Computed values

- TaWSi2C4 in P3m1: RPA@r2SCAN enthalpy of formation 0.10 eV/atom
- Rb2P2SO5 in Imm2: PBEsol volume per atom 20.7 A^3/atom
- Al<sub>2</sub>NbHf<sub>3</sub>C<sub>2</sub> in P3m1: PBEsol bulk modulus B<sub>0</sub> 154 GPa
- RbLiSnCl6 in P312, +1.6% biaxial strain in the (0001) plane: OFR2 computed minimum direct band gap 3.245 eV
- La2NiPd in P4/mmm: r2SCAN (remark: doubtful) ⟨v<sub>F</sub>⟩ 4.316 10⁵ m/s
- AgBSe2 in C2/c: r2SCAN computed E<sub>gap</sub> 1.58 eV
- Zn<sub>2</sub>Cd<sub>2</sub>BeTe<sub>5</sub> in R3m: r2SCAN enthalpy of formation -0.49 eV/atom
- Cs3TaS2Se2 in Fmm2, -1% biaxial strain in the (001) plane: r2SCAN energy relative to the unstrained structure 0.937 meV per atom, ⟨σ<sub>∥</sub>⟩ (tension positive) -0.386 GPa
- TiNb2 in Cmmm: PET-OMat-S (machine-learned potential) min. optical phonon freq. at Γ (imag. as negative) 76.11 cm^-1
- MgBa<sub>2</sub>S<sub>3</sub> in Immm: PBEsol volume per atom 26.9 A^3/atom
- RbNaS in F-43m: r2SCAN volume per atom 32.3 A^3/atom [experiment: RbNaS (P4/nmm): volume 27.78 Å³/atom (diffraction)]
- TiMoSSe3 in P3m1: r2SCAN+D3(BJ) unit-cell edge length a 3.351 Å, unit-cell parameter c 12.65 Å, density ρ 5.573 g/cm3, mean distance to the closest neighbouring atom 2.497 Å